First-principles data

Cu3Sn in P63/mmc
functional: SCAN
density of states within about 0.2 eV of the Fermi level: 0.250 states/eV per atom

MoY2Ca3O9 in P-3m1
functional: PET-OMat-S (machine-learned potential)
lowest optical phonon at the zone centre (negative if imaginary): -173.3 cm⁻¹

Pt3Nb in Pmmn, +1% biaxial strain in the (001) plane
functional: r²SCAN
longest distance from Pt to its first shell of neighbours: 2.840 Å
strain normal to the (001) plane: -0.862 %

MoMg3O6 in R3
functional: r²SCAN
lattice constant a: 5.118 Å
lattice constant c: 13.79 Å
density: 4.218 g/cm³
mean distance to the nearest neighbour: 1.951 Å

NbY6Se12 in R-3
functional: GGA-PBEsol
density of states within about 0.4 eV of the Fermi level: 0.455 states/eV per atom

NiSi2P3 in Cm
functional: SCAN
energy of formation: -0.26 eV/atom

Zr3Hf2Se4Te6 in Cm
functional: rev-vdW-DF2
energy of formation: -1.05 eV/atom

GaAl3Ru4Fe4Nb4 in P-43m
functional: r²SCAN
density: 8.696 g/cm³
mean distance to the nearest neighbour: 2.608 Å
lattice constant a: 6.033 Å
mean distance from the Fe site to its 8 nearest neighbours: 2.612 Å

CuTiHf in P4/nmm, -0.75% biaxial strain in the (110) plane
functional: PET-MAD-S 1.6 (machine-learned potential)
volume: 16.6 Å³/atom

Tl2LiMnH6 in P-3m1, on the lattice of Cs2LiMnH6
functional: DFT-LDA
net moment: 0.21 μB/atom

Cu3WTi4 in P4/mmm
functional: MS1
theoretical band gap: 0.00 eV

K4Na2PBi in P-6m2
functional: r²SCAN
elastic Debye temperature: 199.3 K

PbI2 (lead iodide) in Pnma
functional: HSE
volume: 47.2 Å³/atom
experimental value: PbI2 (R-3m): volume = 41.84 Å³/atom (diffraction)

Rh7Ge in Pmm2
functional: r²SCAN
volume: 13.8 Å³/atom

Cd4ZnSe2Te3 in Cm
functional: Stillinger-Weber (force field)
remark: without LO-TO splitting
top optical phonon: 292 cm-1

LuYCl2Br4 in C2, -0.75% biaxial strain in the (001) plane
functional: r²SCAN+D3(BJ)
theoretical band gap: 4.32 eV

MnPt in P4/mmm, +2% biaxial strain in the (100) plane
functional: GGA-PBEsol
remark: doubtful: the run may have ended in a false, metastable or unconverged electronic or spin state
density of states within about 0.4 eV of the Fermi level: 0.613 states/eV per atom

AuAg2S2 in C2/m
functional: HSE
theoretical band gap: 0.00 eV

Ni2Pt3Co2 in R3m
functional: SevenNet-l3i5 (machine-learned potential)
volume: 13.6 Å³/atom

SnVS3Se in Ima2, -2% biaxial strain in the (001) plane
functional: GGA-PBEsol
volume: 21.0 Å³/atom

PtVHf2 in P4/mmm
functional: BEEF-vdW
bulk modulus: 157 GPa

W2Ru5Pt in Amm2
functional: HSE
volume: 14.0 Å³/atom

C10H12P2O4 in P-1
functional: HSE06+D3(BJ)
theoretical band gap: 4.85 eV

CuMoF6 in P63/mmc
functional: TM
remark: doubtful: it includes the strain energy of another functional's geometry
energy of formation: -1.83 eV/atom

3R-Lu2CCl2, at 3 GPa
functional: TASK
remark: doubtful
hole mass (harmonic mean over directions): 1.014 m_e

Cu2MgBaP2 in P-3m1
functional: HSEsol
density of states within about 0.2 eV of the Fermi level: 0.032 states/eV per atom

Ga3Au5 in P4/mmm
functional: r²SCAN+SOC
density of states within about 0.2 eV of the Fermi level: 0.306 states/eV per atom

Sn3Pt2Se10 in P-3m1, -1% biaxial strain in the (0001) plane
functional: r²SCAN+D3(BJ)
volume: 23.9 Å³/atom

HgZn2S2Te in I-4m2
functional: HSE
mean electron mass: 0.13 m_e

Sn (tin) in R-3m
functional: DFT-LDA
density of states within about 0.2 eV of the Fermi level: 0.550 states/eV per atom
mean Fermi velocity: 12.56 10⁵ m/s

V2TiHf2Se10 in P-3m1
functional: DFT-LDA
net moment: 0.11 μB/atom

Ga3RuMn2 in P4/mmm
functional: MS-PBEl
remark: doubtful: it includes the strain energy of another functional's geometry
energy of formation: -0.23 eV/atom